MACE-MPA-0 (machine-learned potential) run on rutile GeO2 in P42/mnm, started as Pnnm finished: relative energy vs. the Pbcn polymorph = -34.11 meV/atom
DFT-PBEsol run on HfV3O8 in Pmmm, #47, under biaxial strain of +3% in the (001) plane finished: largest V–ligand distance in the first coordination shell = 2.066 Å, lattice strain Δd/d0 of the (001) planes = -1.277 %
r²SCAN+rVV10 run on Al4B4N7P in Pmm2, #25 finished: conduction-band effective mass = 0.58 mₑ
DFT (LDA) run on SiC3 in P-4m2, #115, under biaxial strain of +3% in the (001) plane finished: V/N = 8.3 Å^3/atom
DFT (LDA) run on CuGe2Sn3O6 in P4mm finished: V/N = 14.8 Å^3/atom
DFT-PBEsol run on SrLa2P2Cl2 in Cc, #9, under biaxial strain of +1% in the (001) plane (remark: doubtful) finished: largest Cl–ligand distance in the first coordination shell = 3.780 Å
DFT-PBEsol run on Ag2CuIn in P-6m2, #187, under 4 GPa pressure (remark: doubtful) finished: density of states N(E) averaged over approximately EF ± 0.2 eV = 0.226 states/eV per atom
BLYP run on B11 TiCu (remark: doubtful: it includes the strain energy of another functional's geometry) finished: relative energy vs. the P-6m2 polymorph = -228.2 meV/atom
vdW-DF run on YInGa2N4 in Pmmm, at 15 GPa finished: V/N = 11.8 Å^3/atom
DFT (LDA) run on Pb8SSe7 in Pmmm, #47 finished: theoretical Eg^dir = 0.192 eV
HSEsol run on cubic lead hafnate in Pm-3m, #221 finished: theoretical Eg^dir = 3.449 eV; vs experimental value: PbHfO3 (perovskite, Pbam): band gap 3.4 eV (optical measurement)
MACE-MPA-0 (machine-learned potential) run on Pb2HfTaO6 in P4/mmm, #123 finished: arithmetic mean of the Voigt and Reuss shear moduli = 64.65 GPa, aggregate Young's modulus Y (VRH) = 171.9 GPa, C11 = 299.0 GPa, C12 = 99.47 GPa, C13 = 104.5 GPa, C33 = 294.6 GPa
DFT-r2SCAN run on K2TaNbSe6 in Fm-3m, #225, under 4 GPa pressure finished: V/N = 25.1 Å^3/atom
PET-OMAD-S (machine-learned potential) run on La3Ag3Si2Ge in P-6, +1% biaxial strain in the (0001) plane finished: strain energy Es = 1.228 meV/atom, average in-plane normal stress (+ tensile, − compressive) = 0.886 GPa
DFT-r2SCAN run on magnesium germanium nitride in P3m1, #156, under biaxial strain of +2% in the (0001) plane finished: theoretical Eg^dir = 0.387 eV; vs experimental value: MgGeN2 (Pna21): band gap 4.28 eV (film, optical transmittance)
DFT-PBEsol run on Hf3ZrN2 in Amm2, #38 finished: V/N = 15.3 Å^3/atom